Calculated properties

cubic potassium chlorostannate [Fm-3m], -1% biaxial strain in the (001) plane by DFT-PBEsol → atomic volume 26.8 Å3/atom; vs measured: unstrained K2SnCl6 (Fm-3m): volume 27.45 Å³/atom (diffraction)
CuAu<sub>2</sub>P [P4/mmm] by PET-MAD-S 1.6 (machine-learned potential) → atomic volume 15.4 Å3/atom
PtHf<sub>2</sub>S<sub>4</sub>Te<sub>2</sub> [P3m1], on the lattice of Hf2ZrS4Te2 by rev-vdW-DF2 → DOS within ~0.2 eV of E<sub>F</sub> 0.205 states/eV per atom
Ni<sub>3</sub>Pd<sub>2</sub>PtMn<sub>4</sub> [P4mm] by DFT-r2SCAN → K<sub>0</sub> 161 GPa
RaIrNiSe6 [P312], on the lattice of RaIrPtSe6 by SCAN → calculated band-gap energy 0.00 eV
Co3PdTe8 [C2/m], +1.6% uniaxial strain along [010], other dimensions held by DFT-PBEsol → DOS within ~0.4 eV of E<sub>F</sub> 0.547 states/eV per atom, ΔE vs. the undeformed cell 2.085 meV/atom, axial stress under uniaxial loading (tensile positive) 1.820 GPa
Al<sub>4</sub>Ni<sub>5</sub>W [P4/mmm] by DFT-r2SCAN → atomic volume 12.0 Å3/atom
PtSnTiSe<sub>6</sub> [P3m1] by HSE06+D3(BJ) (remark: doubtful: it includes the strain energy of another functional's geometry) → enthalpy of formation -0.69 eV/atom
ZnAl2SnO6 [R3] by DFT-PBEsol → harmonic average of the effective mass of holes over crystal directions 1.971 mₑ, median optical transition energy E<sub>med</sub> 9.946 eV
RuHf<sub>3</sub> [Pm-3n] by DFT-r2SCAN → enthalpy of formation -0.15 eV/atom
PbMn2F6 [P-31m] by DFT (LDA) → magnetization M 1.11 μ_B/atom
Pt<sub>5</sub>PdB<sub>2</sub> [Immm] by DFT-PBEsol → atomic volume 13.3 Å3/atom
Zn<sub>2</sub>WTi<sub>5</sub> [I4/mmm] by DFT-PBEsol (remark: without LO-TO splitting) → highest optical phonon frequency at Γ 262 cm⁻¹
Ag<sub>2</sub>LiPCl<sub>6</sub> [R3], -3% biaxial strain in the (0001) plane, other dimensions held by HSE06+D3 → mean NN distance 2.177 Å, shortest Cl nearest-neighbour distance 2.019 Å, longest Cl–X distance (X = first-shell neighbor) 2.545 Å
Ag9Pt [Pmmm] by DFT-HSE06 → atomic volume 17.4 Å3/atom
ScHf2Fe9 [R-3m] by PET-OMat-S (machine-learned potential) → elastic stiffness constant C<sub>44</sub> 60.85 GPa, ν<sub>H</sub> 0.257, polycrystalline longitudinal elastic wave velocity v<sub>l</sub> 4.737 km s⁻¹, polycrystalline shear wave velocity 2.711 km s⁻¹, Θ<sub>D</sub> (elastic) 376.3 K
Ge<sub>4</sub>SOTe<sub>2</sub> [Fmm2] by DFT-r2SCAN → enthalpy of formation -0.23 eV/atom
AlScCu<sub>2</sub>Se<sub>4</sub> [I-42m] by Hartree-Fock → calculated band-gap energy 9.12 eV
Al<sub>5</sub>PdFe<sub>4</sub> [P4/mmm] by DFT-PBEsol → DOS within ~0.2 eV of E<sub>F</sub> 0.861 states/eV per atom, spin polarization near the Fermi level -57.63 %, maximum spin magnetic moment on a single atom 0.781 μ_B, E<sub>MCA</sub> (positive: easy axis, negative: easy plane) 0.009 meV/atom, K<sub>u</sub> 0.126 MJ/m³, orbital magnetic moment of the most magnetic element 0.034 μ_B
germanium(II) selenide (GeSe) [P6<sub>3</sub>/mmc], at 0.5 GPa by WC → DOS within ~0.2 eV of E<sub>F</sub> 0.156 states/eV per atom, ⟨v<sub>F</sub>⟩ 6.312 10⁵ m/s
Zn2AlNS2 [Cmc21] by DFT-PBEsol → mass per unit volume 4.091 g/cm³, mean NN distance 2.052 Å, unit-cell edge length a 10.83 Å, b 6.177 Å, c 5.723 Å, ⟨d<sub>NN</sub>⟩ (S site, 4-fold coordination) 2.339 Å
MgS<sub>2</sub> [R-3m] by DFT (LDA) → atomic volume 20.1 Å3/atom
RhRuTi<sub>6</sub> [I4/mmm] by MS-PBEl → DOS within ~0.2 eV of E<sub>F</sub> 1.173 states/eV per atom
Sc<sub>2</sub>SbSe [Pmmn] by HSEsol → atomic volume 22.5 Å3/atom
ordered HfS<sub>1.5</sub>Se<sub>0.5</sub> [R3m] by r²SCAN+D3(BJ) → atomic volume 22.8 Å3/atom
AgCo<sub>4</sub>Ti<sub>3</sub> [P3m1] by DFT (LDA) → calculated band-gap energy 0.00 eV
platinic oxide (PtO<sub>2</sub>), 2D slab by HSE06@PBE → calculated band-gap energy 3.29 eV
Nb5Mn [Cmmm] by PET-OMat-S (machine-learned potential) → enthalpy of formation 0.01 eV/atom
CuAuO [P2<sub>1</sub>/m], -1% biaxial strain in the (100) plane by SCAN+rVV10 → calculated band-gap energy 0.42 eV
MnMg<sub>2</sub>Se<sub>3</sub> [Imm2], spins 120° spiral by DFT-PBEsol → magnetization M 0.00 μ_B/atom
Ag3Cd2SbO6 [C2/m], on the lattice of Ag3Cd2BiO6 by DFT-HSE06 → calculated minimum direct energy gap 1.464 eV
PdCo [Pmma], +3% biaxial strain in the (001) plane, other dimensions held by rMS-RPBEl → magnetization M 1.16 μ_B/atom; vs measured: unstrained PdCo (Fm-3m): saturation moment per atom 1.16 μB (extrapolated to 0 K and infinite field, magnetic induction)